Simulation summary

[r2SCAN+rVV10] KCuCl3 (potassium trichloridocuprate(II)) (No. 12): total magnetic moment per atom = 0.00 Bohr magnetons per atom
[DFT (r2SCAN)] CaCdS2 (No. 156): total magnetic moment per atom = 0.00 Bohr magnetons per atom
[HSEsol] SrCuScSe3 (Cmcm): total magnetic moment per atom = 0.00 Bohr magnetons per atom
[DFT (r2SCAN)] NaPd4Si4 (I422): total magnetic moment per atom = 0.00 Bohr magnetons per atom
[DFT (r2SCAN)] KGaCr2O8 (No. 12): total magnetic moment per atom = 0.00 Bohr magnetons per atom
[r2SCAN+U] Ti2TcO6 (No. 162): total magnetic moment per atom = 0.00 Bohr magnetons per atom
[DFT (r2SCAN)] CsK2BO3 (No. 59): total magnetic moment per atom = 0.00 Bohr magnetons per atom
[r2SCAN+U] NaCrTi2O6 (No. 8): total magnetic moment per atom = 0.30 Bohr magnetons per atom
[r2SCAN+U] AlCl3-type chromic chloride (remark: the magnetic order is undecided): total magnetic moment per atom = 0.75 Bohr magnetons per atom [measured: CrCl3 (R-3): saturation moment per atom 0.72 μB (in a saturating field, magnetometry)]
[HSEsol] TlAuSe2 (No. 127): total magnetic moment per atom = 0.00 Bohr magnetons per atom
[r2SCAN+D4] Mo3PoTe5 (P31m): total magnetic moment per atom = 0.00 Bohr magnetons per atom
[r2SCAN+D4] Sc2SbS3I3 (No. 11): total magnetic moment per atom = 0.00 Bohr magnetons per atom
[DFT (r2SCAN)] Na2FeO3 (C2/c): total magnetic moment per atom = 0.00 Bohr magnetons per atom
[DFT (r2SCAN)] Sc3In3Sn4 (No. 65): total magnetic moment per atom = 0.00 Bohr magnetons per atom
[DFT (r2SCAN)] SrLaAl4 (F-43m): total magnetic moment per atom = 0.00 Bohr magnetons per atom
[HSE06+D3] Cs2BeHBr3 (Pnma): total magnetic moment per atom = 0.00 Bohr magnetons per atom
[DFT (PBE)] TaB4 (tantalum tetraboride) (No. 127): total magnetic moment per atom = 0.00 Bohr magnetons per atom
[DFT (PBE)] K3Si2F11 (I4/mmm): total magnetic moment per atom = 0.00 Bohr magnetons per atom
[DFT (r2SCAN)] Th3Ni3P4 (I-43d): total magnetic moment per atom = 0.00 Bohr magnetons per atom
[r2SCAN+rVV10] GdZnI5 (No. 12): total magnetic moment per atom = 0.00 Bohr magnetons per atom
[DFT (r2SCAN)] BaMg7Cd2 (No. 191): total magnetic moment per atom = 0.00 Bohr magnetons per atom
[DFT (r2SCAN)] KIr4B4 (No. 87): total magnetic moment per atom = 0.00 Bohr magnetons per atom
[DFT (r2SCAN)] CuNiGa4S8 (No. 81): total magnetic moment per atom = 0.00 Bohr magnetons per atom
[r2SCAN+rVV10] Cu2Cd3Se4 (P-4m2): total magnetic moment per atom = 0.00 Bohr magnetons per atom